crystal & symmetry & lab value & theory & remark & result \\
\hline
Al$_2$Pt$_3$Zr$_3$ & P6$_3$/mcm & - & DFT-r2SCAN & - & formation enthalpy -1.09 eV atom⁻¹ \\
Cr$_4$K$_3$F$_{12}$ & P2/c & - & r²SCAN+U+rVV10 & - & formation enthalpy -2.92 eV atom⁻¹ \\
IrSbTe & Pca2$_1$ & IrSbTe (pyrite type, P213): density = 11.2 g/cm³ (298 K, ordered, X-ray density) & DFT-r2SCAN & - & mass density 10.94 g/cm3; decomposition energy ΔE$_d$ (compound minus competing phases) -93 meV/atom; crystal binding energy relative to isolated atoms 4.46 eV atom⁻¹ \\
CrZnKO$_3$ & R3m & - & DFT-r2SCAN & - & formation enthalpy -1.96 eV atom⁻¹ \\
Ca2Mg15Ag2 & R-3m & - & DFT-r2SCAN & - & computed energy band gap 0.00 eV \\
sodium iron trifluoride & R$\bar{3}$ & - & DFT-HSE06 & - & computed energy band gap 3.39 eV \\
InOCl & Pmmn & density = 4.64 g/cm³ & vdW-DF3-opt2 & - & mass density 4.70 g/cm3; decomposition energy ΔE$_d$ (compound minus competing phases) -4 meV/atom \\
EuB$_2$O$_3$F$_2$ & P321 & - & DFT-r2SCAN & the magnetic order is undecided & highest magnetic moment on any atom 6.82 μ_B; saturation magnetic polarisation J$_s$ 1.05 T; E(lowest non-FM order) − E(FM) 0.0 meV per magnetic atom \\
ReCsCl$_4$ & P4/mmm & - & DFT-HSE06 & - & computed energy band gap 2.76 eV \\
Be$_3$CH$_2$ & P$\bar{6}$2m & - & DFT-HSE06 & - & computed energy band gap 2.06 eV \\
Cs$_2$PbSe$_2$O$_6$ & R$\bar{3}$m & - & DFT-HSE06 & - & computed minimum direct energy gap 4.66 eV; mass density 5.20 g/cm3; decomposition energy ΔE$_d$ (compound minus competing phases) 3 meV/atom \\
Rb2CuGaBr6 & Fm-3m & - & HSEsol & - & total magnetic moment per atom 0.00 Bohr magnetons per atom \\
S2Br2 & I-4 & - & r²SCAN+D4 & - & computed minimum direct energy gap 2.13 eV \\
VNbCrO$_6$ & Pc & - & DFT-HSE06 & - & volume per atom 10.5 Å³/atom \\
LiBeBO3 & P-1 & volume = 8.54 Å³/atom (293 K, diffraction) & DFT-PBE & - & volume per atom 8.7 Å³/atom \\
ferroelectric rubidium dihydrogen orthophosphate & - & RbH2PO4 (I-42d): density = 2.805 g/cm³ (single crystal) & DFT-r2SCAN & - & mass density 2.85 g/cm3; decomposition energy ΔE$_d$ (compound minus competing phases) -22 meV/atom; crystal binding energy relative to isolated atoms 4.48 eV atom⁻¹ \\
VRhLiO$_4$ & Imma & - & DFT-r2SCAN & - & mass density 5.24 g/cm3; crystal binding energy relative to isolated atoms 5.25 eV atom⁻¹ \\
Cr$_5$KTe$_8$ & C2/m & - & DFT-PBE & - & volume per atom 27.2 Å³/atom \\
Nb$_4$GeAs$_3$ & C2 & - & DFT-r2SCAN & - & total magnetic moment per atom 0.00 Bohr magnetons per atom \\
alpha-tungsten monoboride & I4$_1$/amd & WB (β, orthorhombic Bf CrB-type, Cmcm): Young's modulus = 608 GPa & DFT-r2SCAN & - & shear modulus of elasticity 221 GPa; E 550 GPa \\
Au$_2$YSi$_2$ & I4/mmm & - & DFT-r2SCAN & - & K$_0$ 127 GPa \\
Fr2MnTeO6 & C2/m & - & r²SCAN+U & - & computed energy band gap 1.16 eV \\
Mn$_{10}$Tb$_3$Na$_{23}$O$_{36}$ & P1 & - & r²SCAN+U & 4f moments left out; the magnetic order is undecided & highest magnetic moment on any atom 2.71 μ_B; E(lowest non-FM order) − E(FM) -5 meV per magnetic atom \\
CaF2·6H2O & P321 & - & r²SCAN+D3 & - & total magnetic moment per atom 0.00 Bohr magnetons per atom \\
MnNiCsF$_6$ & Imma & - & r²SCAN+U & - & maximal altermagnetic spin-splitting energy 0.05 eV; avg. altermagnetic splitting ΔE$_{avg}$ 0.008 eV; energy by which the lowest altermagnetic ordering is favored over its best non-AM competitor 0.0 meV per magnetic atom \\
In$_2$NiLu & Cmcm & - & DFT-r2SCAN & - & shear modulus of elasticity 48 GPa; E 122 GPa \\
ZnYbCs$_2$F$_6$ & Fm$\bar{3}$m & - & r²SCAN+rVV10 & - & computed energy band gap 0.00 eV \\
Na$_7$K$_5$O$_6$ & P1 & - & DFT-r2SCAN & - & computed energy band gap 2.19 eV \\
NiTh$_3$As$_6$ & P4/nmm & - & DFT-r2SCAN & - & mass density 8.94 g/cm3; decomposition energy ΔE$_d$ (compound minus competing phases) 55 meV/atom; crystal binding energy relative to isolated atoms 5.09 eV atom⁻¹; density of states at the Fermi energy 0.43 per eV per atom \\
Ni$_6$ZrHf & P6$_3$/mmc & - & DFT-PBEsol & - & mass density 10.31 g/cm3; density of states at the Fermi energy 0.18 per eV per atom \\
Cs$_2$RbNaO$_4$ & C2 & - & DFT-r2SCAN & - & computed energy band gap 2.42 eV \\
CuTi$_2$ & I4/mcm & - & DFT-PBE & - & mass density 5.64 g/cm3; crystal binding energy relative to isolated atoms 4.71 eV atom⁻¹; density of states at the Fermi energy 1.68 per eV per atom \\